## LaLuAg2Cu2Zn6 in Imm2
DFT (r2SCAN) results
average volume per atom: 17.2 Å^3/atom

## ordered Cs1.5Rb0.5NiO2 in Amm2, orthorhombic
hybrid DFT (HSE06) results
mass per unit volume: 4.239 g/cm^3
mean nearest-neighbour distance: 2.212 angstrom
a: 6.207 angstrom
b-axis length: 6.216 angstrom
c lattice constant: 13.51 angstrom
average distance between Cs and its 5 nearest neighbours: 3.107 angstrom

## WMoIrCo in Pmmm, orthorhombic, +2.4% (001) biaxial strain
optPBE-vdW results
lowest Γ-point phonon frequency excluding acoustic modes (imaginary reported as negative): 103.2 1/cm

## Pd2Zn3 in P-3m1, trigonal
HSE03 results
incompressibility: 104 GPa

## VNi3 in Fmmm, orthorhombic
DFT (PBEsol) results
average volume per atom: 10.8 Å^3/atom
experiment: VNi3 (I4/mmm): volume = 11.31 Å³/atom (diffraction)

## BaIBr in F-43m
DFT-LDA results
remark: doubtful: it includes the strain energy of another functional's geometry
E_mix (ref. BaI2 and BaBr2, both Fm-3m): 30.57 meV atom⁻¹

## ordered LiBeAs0.25P0.75 in Imm2, orthorhombic
hybrid DFT (HSE06) results
calculated direct band gap: 2.103 eV

## BaInSb in Cmc21, orthorhombic
DFT (r2SCAN) results
Γ-point frequency of the computational cell's topmost phonon branch: 137.3 1/cm

## ZrHfMo in P3m1
r²SCAN+rVV10 results
remark: doubtful
avg. Fermi velocity v_F: 3.402 10⁵ m/s

## MgY2Ir2 in Immm, orthorhombic, external pressure of 1.5 GPa
DFT-LDA results
average volume per atom: 19.7 Å^3/atom

## xenotime-type LuPO4, uniaxial strain ∥ [001]: -1.5%
DFT (r2SCAN) results
remark: without LO-TO splitting
top zone-centre optical mode: 1076 1/cm
experiment: unstrained LuPO4 (I41/amd): highest zone-centre phonon = 1067 cm⁻¹ (295 K, micro-Raman)

## Ta2NbV3 in R-3m
DFT (r2SCAN) results
mass per unit volume: 10.65 g/cm^3
mean nearest-neighbour distance: 2.702 angstrom
a: 5.125 angstrom
c lattice constant: 12.50 angstrom
average distance between V and its 6 nearest neighbours: 2.560 angstrom
average distance between Nb and its 6 nearest neighbours: 2.555 angstrom